First-principles data

GW (G0W0 from HSE06) run on tetragonal Cd4TeSeS2 (space group I-42m, no. 121) finished: calculated band gap = 2.0 eV
HSE06 run on rhombohedral NaInO2 (sodium indate) (space group R-3m, no. 166) finished: calculated band gap = 3.6 eV; vs experiment: band gap 3.9 eV (rhombohedral delafossite, powder, diffuse reflectance spectroscopy)
HSE06 run on sibirskite (CaBO3H) finished: calculated band gap = 6.8 eV
HSE06 run on Cd3ZnTe4 (space group I-42m) finished: calculated band gap = 1.7 eV
HSE06 run on Mg4TiN4 (space group P-1) finished: calculated band gap = 2.8 eV
DD-RSH-CAM run on rhombohedral ErLiS2 (space group R-3m, no. 166) (remark: 4f levels left out) finished: calculated band gap = 3.4 eV
HSE06 run on chalcopyrite magnesium germanium diarsenide finished: calculated band gap = 1.6 eV
HSE06 run on monoclinic Ba2Cs2O3 (space group P21/c, no. 14) finished: calculated band gap = 2.8 eV